{"compound": "GaIn₃As₄", "space_group": "R3m", "method": "PBE", "ρ [g/cc]": 5.264, "average nearest-neighbor distance [angstrom]": 2.605, "lattice parameter a [angstrom]": 4.301, "unit cell dimension c [angstrom]": 42.17, "average of the 4 shortest interatomic distances from the In site [angstrom]": 2.658}
{"compound": "TiSnS4", "space_group": "P-3m1", "method": "rev-vdW-DF2", "ρ [g/cc]": 3.881, "average nearest-neighbor distance [angstrom]": 2.508, "lattice parameter a [angstrom]": 3.551, "unit cell dimension c [angstrom]": 11.55, "average of the 6 shortest interatomic distances from the Ti site [angstrom]": 2.459}
{"compound": "NbTi3Si4", "space_group": "Pmmm", "method": "r2SCAN", "ρ [g/cc]": 4.908, "average nearest-neighbor distance [angstrom]": 2.609, "lattice parameter a [angstrom]": 3.580, "length of lattice vector b [angstrom]": 3.795, "unit cell dimension c [angstrom]": 8.687, "average of the 12 shortest interatomic distances from the Nb site [angstrom]": 2.795}
{"compound": "CdZnSeTe", "space_group": "Pm", "method": "PBE", "ρ [g/cc]": 5.386, "average nearest-neighbor distance [angstrom]": 2.603}
{"compound": "La₂YAlO₆", "space_group": "P6̄m2", "method": "r2SCAN", "ρ [g/cc]": 5.362, "average nearest-neighbor distance [angstrom]": 2.111, "lattice parameter a [angstrom]": 3.811, "unit cell dimension c [angstrom]": 12.06, "average of the 5 shortest interatomic distances from the Y site [angstrom]": 2.208}
{"compound": "CuFeOTe", "space_group": "P4/nmm", "method": "rev-vdW-DF2", "ρ [g/cc]": 6.080, "average nearest-neighbor distance [angstrom]": 2.287, "lattice parameter a [angstrom]": 3.879, "unit cell dimension c [angstrom]": 9.547, "average of the 4 shortest interatomic distances from the Te site [angstrom]": 2.622}
{"compound": "Zn3AsBi", "space_group": "Cmme", "method": "PBE", "ρ [g/cc]": 6.551, "average nearest-neighbor distance [angstrom]": 2.623, "lattice parameter a [angstrom]": 7.819, "length of lattice vector b [angstrom]": 9.262, "unit cell dimension c [angstrom]": 6.720, "average of the 2 shortest interatomic distances from the Zn site [angstrom]": 2.561}
{"compound": "BC8 C", "system": "+2.4% isotropic strain within the (110) plane", "method": "r2SCAN", "ρ [g/cc]": 3.407, "average nearest-neighbor distance [angstrom]": 1.460, "d_min(C–first shell) [angstrom]": 1.453, "largest C–ligand distance in the first coordination shell [angstrom]": 1.672, "lattice strain perpendicular to the (110) planes [%]": -0.162, "measured": "unstrained C (hexagonal diamond, P63/mmc): density 3.51 g/cm³ (theoretical density)"}
{"compound": "M'-YTaO4", "space_group": "P2/c", "method": "r2SCAN", "ρ [g/cc]": 7.506, "average nearest-neighbor distance [angstrom]": 1.979, "lattice parameter a [angstrom]": 5.121, "length of lattice vector b [angstrom]": 5.466, "unit cell dimension c [angstrom]": 5.311, "∠(a, c) of the conventional cell [°]": 96.45, "measured": "a = 5.11, c = 5.292 Å (XRD, on the paper's own axes); YTaO4 (M' monoclinic, P2/c): density 7.55 g/cm³ (lightly doped phosphor)"}
{"compound": "Al₂B₂N₃Sb", "space_group": "Pmm2", "method": "PBE+D3(BJ)", "ρ [g/cc]": 3.644, "average nearest-neighbor distance [angstrom]": 1.719, "lattice parameter a [angstrom]": 3.060, "length of lattice vector b [angstrom]": 6.457, "unit cell dimension c [angstrom]": 5.520, "average of the 3 shortest interatomic distances from the Sb site [angstrom]": 2.084}
{"compound": "In₂ScAlN₄", "space_group": "I4̄2m", "method": "PBE", "ρ [g/cc]": 5.257, "average nearest-neighbor distance [angstrom]": 2.013, "lattice parameter a [angstrom]": 4.876, "unit cell dimension c [angstrom]": 9.501, "average of the 4 shortest interatomic distances from the Sc site [angstrom]": 2.117}
{"compound": "HfSn₃O₈", "space_group": "P4̄m2", "method": "PBEsol", "ρ [g/cc]": 8.121, "average nearest-neighbor distance [angstrom]": 2.037, "lattice parameter a [angstrom]": 3.561, "unit cell dimension c [angstrom]": 10.69, "average of the 4 shortest interatomic distances from the Sn site [angstrom]": 2.041}